First-principles data

Ga$_2$Al$_2$NAs$_3$ (Cm) was studied in GFN1-xTB (tight binding), where its lowest optical phonon frequency at Γ (imaginary shown as negative) equals 35.50 cm-1.

ScYF$_6$ (Fm-3m) was studied in PBEsol, where its shear modulus (VRH average) equals 35.38 GPa, its polycrystalline Young's modulus (Hill) equals 93.34 GPa, its elastic tensor component C$_{11}$ equals 227.7 GPa, its elastic tensor component C$_{12}$ equals 15.19 GPa and its elastic tensor component C$_{44}$ equals 13.21 GPa.

KRbS$_6$ (C2/m) was studied in PBEsol, where its D(E) averaged from about 0.2 eV below to about 0.2 eV above E$_F$ equals 0.940 states/eV per atom.

Within PBEsol, GaAl$_2$CuLa (Fmm2) is found to have a D(E) averaged from about 0.4 eV below to about 0.4 eV above E$_F$ of 0.319 states/eV per atom, a highest Γ-point phonon frequency of the simulation cell of 322.6 cm-1 and an energy relative to the composition-weighted average of LaCuGa$_3$ and LaCuAl$_3$ in their I4mm forms of -43.69 meV atom⁻¹.

Within HSE06, VK$_2$Br$_3$F (Immm) (remark: not the ground state) is found to have a formation energy per atom of -2.09 eV per atom.

Within PBEsol, CrB-type YSi (Cmcm) is found to have a D(E) averaged from about 0.2 eV below to about 0.2 eV above E$_F$ of 0.532 states/eV per atom, a mean carrier speed at the Fermi energy of 4.327 10⁵ m/s, a shear modulus (VRH average) of 68.10 GPa, a polycrystalline Young's modulus (Hill) of 165.1 GPa, a Poisson's ratio ν$_H$ in the Hill approximation of 0.212 and a v$_L$ (polycrystal) of 6.359 km/s.

W$_3$Ge$_2$Si$_4$ (C222) was studied in r2SCAN, where its volume per atom equals 13.9 Å3/atom.

Within HSE06, InCuS2 (P3m1) is found to have a volume per atom of 19.5 Å3/atom. In experiments on InCuS2 (I-42d), the volume is 21.04 Å³/atom (diffraction).

CaCd2As2 (P-3m1) was studied in HSE06, where its computed smallest direct gap equals 1.111 eV.

ZnBe$_3$S$_2$Se$_2$ (R3m) (biaxial ε$_∥$ = -4.5%, (0001) plane) was studied in PET-OMAD-S (machine-learned potential), where its volume per atom equals 15.7 Å3/atom.

Within r2SCAN, TiS$_2$ (P4$_2$/mnm) (at 4 GPa) is found to have a lowest optical phonon frequency at Γ (imaginary shown as negative) of 18.43 cm-1.

Within r2SCAN, Pb$_3$BaS$_4$ (Cmmm) (uniaxially strained by +1.6% along [010], zero transverse strain) is found to have a lowest optical phonon frequency at Γ (imaginary shown as negative) of -92.00 cm-1.

GeO$_2$ (I4$_1$/amd) was studied in PBEsol, where its computed energy gap equals 2.36 eV. Experimentally, GeO2 (rutile, P42/mnm) has a band gap of 4.68 eV (10 K, optical absorption).

Within r2SCAN, AlCo$_2$FeC (P4/mmm) is found to have a D(E) averaged from about 0.4 eV below to about 0.4 eV above E$_F$ of 0.560 states/eV per atom, a spin polarization P close to the Fermi level of -33.89 % and a highest spin magnetic moment among all atomic sites of 2.113 μ_B.

Within HSE06+D3(BJ), ZnN$_6$ (P2$_1$/c) (biaxial ε$_∥$ = +1.5%, (100) plane) is found to have a computed energy gap of 4.89 eV.

PbMn (P2$_1$3) was studied in LDA, where its D(E) averaged from about 0.2 eV below to about 0.2 eV above E$_F$ equals 0.763 states/eV per atom, its spin polarization P close to the Fermi level equals -48.87 % and its highest spin magnetic moment among all atomic sites equals 4.161 μ_B.